First-principles data

ZrSnPtSe6 (R3), -0.8% biaxial strain in the (0001) plane
functional: rev-vdW-DF2
volume: 25 Å³ per atom

monoclinic Sn<sub>2</sub>Si<sub>2</sub>Ge<sub>3</sub>C (Cm), biaxially strained by -1.5% in the (100) plane
functional: PET-OMat-S (machine-learned potential)
volume: 22 Å³ per atom

orthorhombic ordered Ba<sub>0.8</sub>Sr<sub>0.2</sub>ZrO<sub>3</sub> (Cmmm), biaxially strained by +2.25% in the (001) plane
functional: PET-MAD-S 1.6 (machine-learned potential)
volume: 15 Å³ per atom

AlSb (F-43m)
functional: PBE+D3(BJ)
volume: 29 Å³ per atom
observed: volume = 28.86 Å³/atom (diffraction)

RuCo2PtSi8 (P4/mmm)
functional: MACE-MPA-0 (machine-learned potential)
volume: 14 Å³ per atom

MgNiZn (Imma), -0.75% uniaxial strain along [100]
functional: SevenNet-l3i5 (machine-learned potential)
volume: 15 Å³ per atom

monoclinic NbWS<sub>4</sub> (Cm), biaxially strained by +2.4% in the (100) plane
functional: PBE+D3(BJ)
volume: 18 Å³ per atom

Sn8S3Se3Te2 (Pm), -1.5% uniaxial strain along [100]
functional: rev-vdW-DF2
volume: 28 Å³ per atom